formula & space group & system & functional & average volume per atom [A^3/atom] & expt. \\
\hline
AlB3P4 & P-43m, no. 215 & - & TPSS & 13.9 & - \\
Ga4Se3S & R3m, no. 160 & - & PBEsol+D3 & 23.5 & - \\
NbTaC2 & P3m1, no. 156 & - & GGA-PBEsol & 11.0 & - \\
low clinoenstatite magnesium metasilicate & - & (010)-plane biaxial strain: +0.8% & GGA-PBEsol & 10.5 & unstrained MgSiO3 (P21/c): volume = 10.46 Å³/atom (diffraction) \\
MoCr2NbN4 & Pmm2, no. 25 & - & SevenNet-0 (machine-learned potential) & 9.7 & - \\
PZT 50/50 & P4/mcc, no. 124 & - & SevenNet-0+D3(BJ) (machine-learned potential) & 13.3 & - \\
Al2PAs & P3m1 & - & PBE+D4 & 21.6 & - \\
SnI2 & P42/mnm & - & GGA-PBE & 45.5 & - \\
Al2LuLaO6 & Pm, no. 6 & - & r²SCAN & 12.1 & - \\
NiFe2 & P-3m1, no. 164 & - & WC & 11.1 & - \\
WC-type niobium nitride & - & under an applied pressure of 9 GPa & AM05 & 10.5 & NbN (P-6m2) at ambient pressure: volume = 10.44 Å³/atom (diffraction) \\
Zn2SSe & P3m1, no. 156 & under uniaxial strain of -0.5% in the [0001] direction & GGA-PBEsol & 20.7 & - \\
Ga2PSb & P-4m2, no. 115 & (001)-plane biaxial strain: +1% & GGA-PBEsol & 24.4 & - \\
V3Al3As8 & P-6, no. 174 & - & GGA-PBEsol & 24.0 & - \\
Hf2CdSrO6 & Fm-3m, no. 225 & - & SCAN & 13.5 & - \\
Hg2STe & P-4m2, no. 115 & under uniaxial strain of +0.5% in the [001] direction & LDA & 29.1 & - \\
AgNa4Cl5 & Immm, no. 71 & - & PET-OMat-S (machine-learned potential) & 22.9 & - \\
Ga2In2N3Sb & Pm, no. 6 & - & GGA-PBE & 17.3 & - \\
GaInSc2N4 & Pmm2, no. 25 & (001)-plane biaxial strain: +0.5% & PET-OMAD-S (machine-learned potential) & 11.2 & - \\
SnTiPb2O6 & Fm-3m, no. 225 & under uniaxial strain of +2% in the [110] direction & BLYP & 14.0 & - \\
Ag2Mg & Fd-3m, no. 227 & - & PET-OMat-S (machine-learned potential) & 19.9 & - \\
LaSb2FeO6 & R3 & - & GGA-PBEsol & 14.6 & - \\
YTiO3 & Pm-3m & - & PET-OMat-S (machine-learned potential) & 11.8 & YTiO3 (Pnma): volume = 11.55 Å³/atom (293 K, diffraction) \\
cubic perovskite barium stannate & - & R3m before relaxation & MACE-MPA-0 (machine-learned potential) & 14.7 & volume = 13.87 Å³/atom (diffraction) \\